First-principles data

- Ba4 O12 Sn1 Ti3 in R3m, no. 160: r2SCAN+rVV10 cell volume per atom 13.1 Å^3/atom
- Br1 Cl1 La1 in I4mm, no. 107: r2SCAN+rVV10 cell volume per atom 26.9 Å^3/atom
- Ba2 O8 Si1 Ti2 in Cm, no. 8: r2SCAN meta-GGA cell volume per atom 15.6 Å^3/atom
- germanium monohydride in P6₃mc, no. 186: HSE06 hybrid DFT cell volume per atom 20.7 Å^3/atom
- SrCdZnO3 in Cc: DFT (PBEsol) cell volume per atom 15.6 Å^3/atom
- Hg1 Na4 Sb2 in R-3m, no. 166: r2SCAN+rVV10 cell volume per atom 33.0 Å^3/atom
- BaHfWO6 in P312: r2SCAN meta-GGA cell volume per atom 15.8 Å^3/atom
- Te4 Ti1 Zr4 in I4/m, no. 87: r2SCAN+rVV10 cell volume per atom 24.4 Å^3/atom
- Mg2 Rh4 Sn1 Tl1 in I4₁/amd, no. 141: r2SCAN meta-GGA cell volume per atom 15.8 Å^3/atom
- PtZnGe in P42/mmc: r2SCAN meta-GGA cell volume per atom 17.3 Å^3/atom
- KCuI4 in Cm: r2SCAN+rVV10 cell volume per atom 38.3 Å^3/atom
- Bi2 Fe1 Ni1 O6 in R3, no. 146: r2SCAN+U cell volume per atom 12.4 Å^3/atom
- H1 Mo1 O5 Tl1 Zn1 in Pna2₁, no. 33: r2SCAN+rVV10 cell volume per atom 14.3 Å^3/atom
- Mg1 Na3 P1 in P4/nmm, no. 129: r2SCAN+rVV10 cell volume per atom 27.3 Å^3/atom
- silicon dichloride in P2₁/m, no. 11: r2SCAN+rVV10 cell volume per atom 28.2 Å^3/atom; vs experiment: SiCl2 (C2/c): volume = 30.35 Å³/atom (293 K, diffraction)
- K4 Nb3 O12 Sb1 in R-3m, no. 166: r2SCAN meta-GGA cell volume per atom 12.7 Å^3/atom
- K2NiF4-type rubidium tetrafluorozincate in I4/mmm, no. 139: r2SCAN+rVV10 cell volume per atom 16.3 Å^3/atom
- Si6IBr in P2/m: r2SCAN+D4 cell volume per atom 24.3 Å^3/atom
- Y3Ir in Pnma: r2SCAN meta-GGA cell volume per atom 27.2 Å^3/atom
- Cl1 O4 Ta1 in Pm, no. 6: r2SCAN+rVV10 cell volume per atom 14.4 Å^3/atom
- S4 Si1 Tl4 in I-4, no. 82: r2SCAN+rVV10 cell volume per atom 26.8 Å^3/atom
- F6 K3 Tb1 in R3, no. 146: r2SCAN meta-GGA cell volume per atom 19.3 Å^3/atom
- L12 yttrium trialuminide: r2SCAN meta-GGA cell volume per atom 19.1 Å^3/atom
- F5 I1 Pb3 in P-6m2, no. 187: r2SCAN meta-GGA cell volume per atom 21.0 Å^3/atom
- ordered Sn₀.₅Ge₀.₅I₂ in P2₁, no. 4: HSE06+D3 cell volume per atom 37.4 Å^3/atom
- Sn2P2BrCl in P21: r2SCAN+rVV10 cell volume per atom 26.7 Å^3/atom
- B3 I1 Li1 N3 in P3, no. 143: rev-vdW-DF2 cell volume per atom 14.9 Å^3/atom
- lead chlorofluoride in F-43m, no. 216: DFT (PBEsol) cell volume per atom 22.9 Å^3/atom; vs experiment: PbClF (P4/nmm): volume = 20.40 Å³/atom (diffraction)
- B4 C2 Pa1 Th1 in Pmm2, no. 25: DFT (PBEsol) cell volume per atom 11.5 Å^3/atom
- CaPtAl6 in P4/mmm: DFT (PBE) cell volume per atom 19.6 Å^3/atom
- lanthanum tantalum oxynitride in Cc, no. 9: r2SCAN meta-GGA cell volume per atom 13.3 Å^3/atom
- TiO(SeO4) in P21/c: r2SCAN meta-GGA cell volume per atom 13.3 Å^3/atom